DFT results

| Formula | Symmetry | Case | Theory | Remark | Result | experiment |
|---|---|---|---|---|---|---|
| ordered Si₀.₅Ge₀.₅ | #164 | - | PBEsol | - | polycrystalline shear modulus in the Voigt-Reuss-Hill approximation 54.52 GPa; isotropic Young's modulus in the Voigt–Reuss–Hill (VRH) scheme 133.6 GPa; C11 162.1 GPa; C12 47.23 GPa; C13 30.46 GPa; C33 188.5 GPa | - |
| Sn₇ZnO₈ | #8 | - | rev-vdW-DF2 | - | unit cell dimension a 5.222 Å; cell parameter along the b axis 4.487 Å; unit-cell parameter c 23.44 Å; ρ_calc 6.223 g/cm^3; mean nearest-neighbor separation 2.138 Å; ∠(a, c) of the conventional cell 95.60 deg | - |
| Ga₂NSb | #156 | - | PBE | - | electronic density of states near the Fermi level (within about 0.2 eV) 0.349 states/eV per atom | - |
| Mn | #229 | at 3 GPa | PBEsol | - | magnetization M 0.7 μB/atom | - |
| Ti₂AuCu | #99 | - | LDA | - | electronic density of states near the Fermi level (within about 0.2 eV) 0.545 states/eV per atom; average band velocity magnitude at EF 4.027 10⁵ m/s | - |
| AgNO₂ | #44 | - | PBE+D3(BJ) | - | ΔHf -0.1 eV/atom | formation enthalpy -45.2 kJ/mol (at 298 K) |
| PbSb2O6-type CaSb₂O₆ | #162 | - | RPBE | - | volume 15 A^3/atom | volume 13.27 Å³/atom (294 K, diffraction) |
| In₂Ge₂O₇ | #227 | at 1.5 GPa | PBEsol | without LO-TO splitting | highest-frequency Γ mode without LO–TO splitting 790 1/cm | - |
| ordered Hf₀.₆Zr₀.₄N | #71 | - | PBE | - | electronic density of states near the Fermi level (within about 0.2 eV) 0.304 states/eV per atom | - |
| AlN | F-43m | - | PET-MAD-S 1.6 (machine-learned potential) | - | volume 10 A^3/atom | AlN (P63mc): volume 10.43 Å³/atom (diffraction) |
| ordered Sc₀.₅In₀.₂₅Al₀.₂₅N | #123 | - | PET-OMAD-S (machine-learned potential) | - | volume 11 A^3/atom | - |
| ordered Ge₀.₈₇₅Sn₀.₁₂₅ | #8 | - | PBEsol | - | ρ_calc 5.368 g/cm^3; mean nearest-neighbor separation 2.474 Å; unit cell dimension a 13.57 Å; cell parameter along the b axis 4.090 Å; unit-cell parameter c 7.100 Å; ∠(a, c) of the conventional cell 99.97 deg | - |
| Ti₂CN | #166 | at 10 GPa | PBEsol | - | electronic density of states near the Fermi level (within about 0.2 eV) 0.310 states/eV per atom; average band velocity magnitude at EF 6.326 10⁵ m/s | - |
| CSi₇ | #38 | +1% uniaxial strain along [010], other dimensions held | GFN1-xTB (tight binding) | - | electronic density of states near the Fermi level (within about 0.2 eV) 0.129 states/eV per atom; E_strained − E_unstrained 1.078 meV/atom; uniaxial normal stress (compression negative) 1.807 GPa | - |
| ZnSiCl6 | R-3 | - | HSE06@PBE | - | calculated electronic band gap 3.4 eV | - |
| ordered Hf₀.₇₅Ti₀.₂₅O₂ | #123 | on the lattice of Hf3ZrO8 | PBE | - | mean nearest-neighbor separation 2.202 Å; Ti-site bond length averaged over the 8 nearest neighbours 2.179 Å | - |
| YAlO3 | R32 | -3% uniaxial strain along [0001], other dimensions held | LDA | - | calculated smallest valence-to-conduction band gap at the same k-point 4.021 eV | - |
| Ta₂O₅ | #139 | - | r2SCAN | - | energy per atom referenced to the Cmmm structure 162.9 meV/atom | - |
| Ni₃Sb | #194 | - | PBEsol | - | volume 12 A^3/atom | Ni3Sb (Pmmn): volume 13.02 Å³/atom (diffraction) |
| CrF₂ | #14 | -1.2% biaxial strain in the (100) plane | r²SCAN+rVV10 | - | lowest Γ-point phonon frequency excluding acoustic modes (imaginary reported as negative) 71.28 1/cm | - |
| Mn₂GaSi | #31 | spins ferromagnetic | PBE | - | volume 13 A^3/atom | - |
| rock-salt AlAs | Fm-3m | - | PBE+D3(BJ) | - | ΔHf -0.2 eV/atom | AlAs (F-43m): formation enthalpy -27.8 kcal/mol (298 K) |
| Nb₃AsP₂ | #8 | Cm order with 25% unlike pairs | PET-MAD-S 1.6 (machine-learned potential) | - | lowest Γ-point phonon frequency excluding acoustic modes (imaginary reported as negative) 118.3 1/cm | - |
| NbAs | #194 | - | PBEsol | - | volume 17 A^3/atom | NbAs (I41md): volume 17.39 Å³/atom (diffraction) |
| ordered Sn₀.₅Ge₀.₂₅Si₀.₂₅ | #115 | -0.5% biaxial strain in the (001) plane | r²SCAN+rVV10 | - | calculated smallest valence-to-conduction band gap at the same k-point 0.366 eV | - |
| Co₂PdFe | #11 | -1.5% biaxial strain in the (001) plane | PBEsol | - | magnetization M 1.6 μB/atom | - |
| ordered Mg₀.₅Cd₀.₅S | #160 | +1.5% biaxial strain in the (10-10) plane | PBEsol | - | lowest Γ-point phonon frequency excluding acoustic modes (imaginary reported as negative) 59.40 1/cm; average high-frequency dielectric constant 5.078; n∞ (orientational average) 2.253 | - |
| Mo2FeB2 | P4/mbm | +2% uniaxial strain along [100] | SCAN | - | magnetization M 0.5 μB/atom | - |
| NaSbTe2 | R-3m | +3.6% uniaxial strain along [0001] | PBE+D3(BJ) | - | average electron effective mass 0.13 mₑ | - |
| ordered Cs₀.₅Na₀.₅Cd₄Bi₃ | #47 | +0.75% biaxial strain in the (001) plane | PBE | - | volume 34 A^3/atom | - |
| ordered WS₁.₅Te₀.₅ | #44 | -0.8% biaxial strain in the (010) plane | PBE+D3(BJ) | - | volume 19 A^3/atom | - |
| HfGeSi₄O₁₂ | #5 | at 3 GPa | HSE06 | - | calculated smallest valence-to-conduction band gap at the same k-point 6.717 eV | - |